Simulation summary

Sc2GaAlS6 (R3), +1% uniaxial strain along [0001] by B3LYP -> theoretical smallest direct gap 3.245 eV
ordered K0.5Li0.5Ta0.5Nb0.5O3 (R3) by LDA -> theoretical smallest direct gap 3.997 eV
ordered Mg0.5Cd0.5SnO3 (R3), +2% biaxial strain in the (0001) plane, other dimensions held by HSE06@PBE -> theoretical smallest direct gap 3.159 eV
ordered Sb0.5P1.5Ga0.75Al0.25 (P1) by PBE+D3 (remark: doubtful: the gap is so narrow that the bands may be crossed or inverted) -> theoretical smallest direct gap 0.630 eV
ScNbO4 (Cmmm), -1.2% biaxial strain in the (010) plane by GGA-PBE -> theoretical smallest direct gap 2.258 eV; vs expt.: unstrained ScNbO4 (monoclinic wolframite-type, P2/c): band gap = 4.8 eV (powder, UV-vis diffuse reflectance)
K2S3 (Cmc2_1) by GLLB-SC -> theoretical smallest direct gap 2.766 eV
MgZnO2 (Pmm2) by GGA-PBE -> theoretical smallest direct gap 1.595 eV; vs expt.: MgZnO2 (alloy, P63mc): band gap = 4.5 eV (film)
GeSSe, sheet, on the lattice of HfSSe by r²SCAN -> theoretical smallest direct gap 1.018 eV
ordered WS1.5Se0.5 (Pmm2), +2% uniaxial strain along [001] by HSE06@PBE -> theoretical smallest direct gap 1.746 eV
SnC3O8 (C2) by r2SCAN+rVV10 -> theoretical smallest direct gap 3.544 eV
ScSbSe2Te (R3m) by B3LYP -> theoretical smallest direct gap 1.152 eV
B6P (R-3m), +2% biaxial strain in the (10-10) plane, other dimensions held by HSE06@PBE -> theoretical smallest direct gap 3.444 eV
Cu2O (Pn-3m) by PBEsol+D3 -> theoretical smallest direct gap 0.556 eV; vs expt.: band gap = 2.17 eV (0 K)
GaAl5Sb6 (Pmm2) by PBE0 -> theoretical smallest direct gap 2.397 eV
B4N3P (Cm), +0.75% biaxial strain in the (001) plane by GGA-PBEsol -> theoretical smallest direct gap 1.928 eV
Cu3In2GaSe6 (P-4m2), -1% biaxial strain in the (001) plane by PBE0 -> theoretical smallest direct gap 1.514 eV